Benchmark for CsGa3 (I-4m2)

Volume
- calculated, DFT (PBE): 27.24 Å³/atom
- calculated, PET-OMat-S (machine-learned potential): 27.21 Å³/atom
- calculated, r2SCAN meta-GGA: 26.03 Å³/atom
- expt.: 26.96 Å³/atom (diffraction)

Lattice constant a
- calculated, DFT (PBE): 6.518 Å
- expt.: 6.393 Å
- expt.: 6.4 Å (Ga3Rb type)
- expt.: 6.39 Å (Ga3Rb type)

Lattice constant c
- calculated, DFT (PBE): 15.53 Å
- expt.: 15.287 Å (Ga3Rb type)
- expt.: 15.314 Å (Ga3Rb type)
- expt.: 15.829 Å (diffraction)